According to PBEsol, LaLiSi3 (I4mm) has a volume of 18.1 Å³ per atom.
According to SevenNet-0 (machine-learned potential), Au4BiPb (F-43m) has a volume of 22.2 Å³ per atom.
According to r2SCAN, HfSnTiN3 (I4mm) has a volume of 11.7 Å³ per atom.
According to MACE-MPA-0 (machine-learned potential), chlorargyrite (AgCl) has a volume of 22.3 Å³ per atom. As measured, AgCl (Fm-3m) has a volume of 21.33 Å³/atom (diffraction).
According to PBEsol, hcp Ag (P6_3/mmc) (at 3 GPa) has a volume of 16.3 Å³ per atom. As measured, Ag (P63/mmc) at ambient pressure has a volume of 17.81 Å³/atom (diffraction).
According to PET-MAD-S 1.6 (machine-learned potential), Al2PAs (P-4m2) has a volume of 21.7 Å³ per atom.
According to GFN1-xTB (tight binding), B2NAs (P-4m2) (-2% biaxial strain in the (001) plane) has a volume of 9.3 Å³ per atom.
At the WC level, AlSb (F-43m) (at 2 GPa) shows a volume of 28.5 Å³ per atom. As measured, AlSb (F-43m) at ambient pressure has a volume of 28.86 Å³/atom (diffraction).
According to EAM (force field), bcc Nb has a volume of 18.1 Å³ per atom. As measured, it has a volume of 18.56 Å³/atom (diffraction).
At the MACE-MPA-0 (machine-learned potential) level, WTaNb2C4 (P4/mmm) shows a volume of 11.1 Å³ per atom.
At the spline MEAM (force field) level, body-centered cubic Mo (+2% uniaxial strain along [111]) shows a volume of 16.0 Å³ per atom. In experiments on unstrained Mo (Im-3m), the volume is 15.58 Å³/atom (diffraction).
According to PBE, Au (Fm-3m) has a volume of 18.0 Å³ per atom. In the lab, it shows a volume of 16.88 Å³/atom (293 K, diffraction).
At the r2SCAN level, D022 VAl3 (I4/mmm) shows a volume of 14.4 Å³ per atom.
At the MACE-MPA-0 (machine-learned potential) level, Mg3Sb2 (P-3m1) (-2% uniaxial strain along [11-20]) shows a volume of 26.8 Å³ per atom. In the lab, unstrained Mg3Sb2 (P-3m1) shows a volume of 26.18 Å³/atom (diffraction).
According to PET-MAD-S 1.6 (machine-learned potential), A15 Nb3Sb (-3.6% uniaxial strain along [001]) has a volume of 18.2 Å³ per atom. In experiments on unstrained Nb3Sb (Pm-3n), the volume is 18.24 Å³/atom (diffraction).
According to PBE, rock-salt ZnTe (Fm-3m) has a volume of 23.8 Å³ per atom. Measurements on ZnTe (F-43m) find a volume of 28.22 Å³/atom (diffraction).
At the PET-OMAD-S (machine-learned potential) level, zircon-type YAsO4 shows a volume of 13.2 Å³ per atom. In experiments on YAsO4 (I41/amd), the volume is 12.40 Å³/atom (diffraction).
At the PBE level, rock-salt CsBr shows a volume of 50.5 Å³ per atom.
At the Stillinger-Weber (force field) level, Cd3HgSe4 (P-43m) shows a volume of 27.8 Å³ per atom.
According to PET-OMAD-S (machine-learned potential), beta-cristobalite SiO2 (I-42d) (-3% biaxial strain in the (001) plane) has a volume of 14.5 Å³ per atom. In the lab, unstrained SiO2 (P3221) shows a volume of 12.55 Å³/atom (diffraction).
According to PBE, antiperovskite Ca3NTl has a volume of 24.3 Å³ per atom.
At the PET-OMAD-S (machine-learned potential) level, CdZnSeTe (R3m) shows a volume of 28.1 Å³ per atom.
At the PBEsol level, AlB2N2P (I-4m2) (-2.4% uniaxial strain along [100]) shows a volume of 9.2 Å³ per atom.
According to PBE, bcc Ta (at 8 GPa) has a volume of 17.6 Å³ per atom. Measurements on Ta (Im-3m) at ambient pressure find a volume of 18.06 Å³/atom (diffraction).
At the PBEsol level, cubic BaCl2 shows a volume of 31.7 Å³ per atom. Experimentally, it has a volume of 32.95 Å³/atom (diffraction).
At the PBEsol level, Li3Al2 (R-3m) shows a volume of 15.9 Å³ per atom.
According to r2SCAN, NaNCO (R3m) has a volume of 13.8 Å³ per atom. As measured, it has a volume of 13.93 Å³/atom (diffraction).
According to revPBE, Rb2BrF (P4/mmm) has a volume of 35.9 Å³ per atom.
At the PBEsol level, Cr3W (Fm-3m) shows a volume of 12.4 Å³ per atom.
At the PET-OMAD-S (machine-learned potential) level, Cd2AuSn (F-43m) shows a volume of 21.1 Å³ per atom.
At the PBE+D3 level, CdAs2 (I4_122) (-0.8% biaxial strain in the (001) plane) shows a volume of 25.2 Å³ per atom.
At the PBEsol level, cubic Rb2S (+2.4% biaxial strain in the (110) plane) shows a volume of 38.5 Å³ per atom. Experiment gives unstrained Rb2S (Fm-3m) a volume of 37.31 Å³/atom (diffraction).